DFT results

formula	symmetry	case	functional	result	measured
ordered BeS₀.₂Te₀.₈	R3m	+2% biaxial strain in the (10-10) plane	hybrid DFT (HSE06)	calculated minimum direct band gap 2.537 eV; E_strained − E_unstrained 7.265 meV per atom; half-trace of the in-plane stress tensor (compression negative) 2.732 GPa	-
ordered Mg₀.₇₅Zn₀.₂₅S	R3̄m	on the lattice of Mg3ZnSe4	r2SCAN+D3(BJ)	calculated minimum direct band gap 2.402 eV	-
GaAl₂N₃	P3̄m1	+3.6% shear strain between [0001] and [1-100]	GLLB-SC	calculated minimum direct band gap 5.607 eV	GaAl2N3 (alloy, P63mc): band gap = 4.87 eV (film, optical transmittance and reflectance)
Sr₃Sc₂Au₂O₅Se₂	I4/mmm	-	TASK	calculated minimum direct band gap 1.224 eV	-